{"formula": "cubic perovskite rubidium calcium trifluoride", "experiment": "volume 17.56 Å³/atom (diffraction)", "xc": "r²SCAN", "cell volume per atom [Å3/atom]": 17.6}
{"formula": "Tl2Ba2CaCu2O8", "sg": "I4/mmm", "experiment": "volume 14.52 Å³/atom (diffraction)", "xc": "r²SCAN0", "cell volume per atom [Å3/atom]": 14.7}